Ba₂CO₄ (space group Pnma) by HSE06 => calculated minimum direct energy gap 6.06 eV
indium arsenide (InAs) (space group Pbam) by r²SCAN => ΔEf -0.3 eV per atom [measured: InAs (F-43m): formation enthalpy -56.8 kJ/mol (298 K)]
PdRuAs₆ (space group Pn3̄) by r2SCAN+rVV10 => net spin moment 0.0 Bohr magnetons per atom
CsBiTe2 (space group R-3m) by r2SCAN+rVV10 => ΔEf -0.7 eV per atom
Pd₅Ni₆Ge₆ (space group I4/mmm) by r²SCAN => crystallographic density Dx 9.23 g/cc, signed distance to the hull of all other phases (positive above) 35 meV/atom, cohesive energy (E_coh) 4.60 eV per atom, Fermi-level density of states 0.19 per eV per atom
Pt₄RhFe (space group P2/m) by r²SCAN => compression modulus 245 GPa
In₄Zr₉C₆ (space group P6₃/mmc) by r²SCAN => V/N 17 Å³/atom
RbCuO₄H₄ (space group C2/m) by r2SCAN+rVV10 => ΔEf -1.1 eV per atom
Al₂Os₂FeSc (space group P3̄m1) by r²SCAN => majority-minus-minority spin polarisation of the current 0.00 %, minimum plasma frequency over all directions 2.68 eV, plasma frequency maximized over polarization directions 3.75 eV, ρλ 21.2 10⁻¹⁶ Ω m², best-axis ρλ product 17.6 10⁻¹⁶ Ω m², ρ0λ along the worst transport axis 35.4 10⁻¹⁶ Ω m²
Mn₂NiCuS₄(103) surface (space group I4̄2m) by r²SCAN => surface energy γ 0.7 J/m2
ScSiTeSe2 (space group P-1) by HSE06 => calculated band gap 1.6 eV
La₅BaSb₂Te₄ (space group P4/mmm) by r2SCAN+rVV10 => shear modulus G 29 GPa, Young's modulus 73 GPa
MgCa₂Li₂SiN₄ (space group P2₁/m) by r²SCAN => ΔEf -1.1 eV per atom
Pt₂Pd₃Ni (space group P4/mmm) by r²SCAN => shear modulus G 76 GPa, Young's modulus 204 GPa
SnN₄O₁₂ (space group P2₁/c) by HSE06 => calculated minimum direct energy gap 5.88 eV, calculated Eg (with SOC) 5.88 eV
GaSi₇Te₂ (space group Cmc2₁) by r2SCAN+D4 => crystallographic density Dx 3.56 g/cc
CdMgSi₂P₄ (space group I4̄) by r2SCANh => ΔEf -0.4 eV per atom
Cd₂Os₂Ti₃ (space group I4/mmm) by r²SCAN => V/N 17 Å³/atom
Cd₆Hg₃Li₂GeTe₄Se₈(110) surface (space group P222) by r2SCAN+rVV10 (remark: may be polar) => surface energy γ 0.4 J/m2
Ga₂Zn₂S₅ (space group P1) by HSE06 => calculated minimum direct energy gap 3.00 eV, calculated Eg (with SOC) 2.99 eV
SrYGaGeO6 (space group Pc), interstitial H by the study of a defect in HSE06 (on r2SCAN+rVV10's structures) => EC − ED of interstitial hydrogen (HSE06) 0.17 eV, HSE06 defect acceptor level above the VBM 4.52 eV, HSE06 depth of the defect's deepest level from the nearer band edge 0.17 eV
Zn₁₂Cr (space group Im3̄), spin polarization neglected by r²SCAN => compression modulus 92 GPa
Ti4AlO2 (space group P63/mmc) by r²SCAN => ΔEf -1.8 eV per atom
CsLiO (space group P4/nmm), gap: G0W0 by the Bethe-Salpeter equation (on r2SCAN's bands) => BSE-calculated electron–hole binding energy of the lowest-lying spin-singlet exciton 0.386 eV, E(first bright exciton) − E(S1) 0.000 meV, energy spacing from the lowest singlet exciton (S1) to the first nondark one 0.000 meV, total oscillator strength per unit volume of the lowest-energy bright exciton 0.53 per nm³, lowest bright exciton oscillator strength for optimally polarised light 0.8 per nm³, singlet–triplet exchange splitting of the lowest exciton 10.8 meV
Sn₄Tc₂₄Ta (space group I4̄3m), spin polarization neglected by r²SCAN => calculated band gap 0.0 eV
chromium silicon telluride (CrSiTe₃) (space group R3̄) by r2SCAN+rVV10 => layer exfoliation energy 17.8 meV/Å^2
silicon phosphide (SiP) (space group P4/m) by HSE06 => calculated band gap 1.9 eV [measured: SiP (Cmc21): band gap 1.71 eV]
BST50 (BaSrTi₂O₆) (space group R3m) by r²SCAN => net spin moment 0.0 Bohr magnetons per atom
indium fluoride (InF₃) (space group Pnma) by r2SCAN+rVV10 => V/N 12 Å³/atom [measured: InF3 (R-3c): volume 15.19 Å³/atom (diffraction)]
Ir₂BaGe₂ (space group I4/mmm) by r2SCAN+rVV10 => shear modulus G 54 GPa, Young's modulus 134 GPa
WTiHf₂C₄ (space group P2/m), single copper impurity atom by r²SCAN => enthalpy of solution of Cu 2.34 eV, copper solution energy E_sol at saturation 2.34 eV, Cu impurity relaxation volume Ω_rel 10.0 Å3, enthalpy of solution at saturation relative to that from the pure element 0.00 eV
SnIn₂MgN₄(010) surface (space group Pmn2₁) by r2SCAN+rVV10 (remark: on (010), with the saddle 0.87 eV below the gas) => Ea(H₂O(g) dissociative adsorption, this run's XC functional) 0.00 eV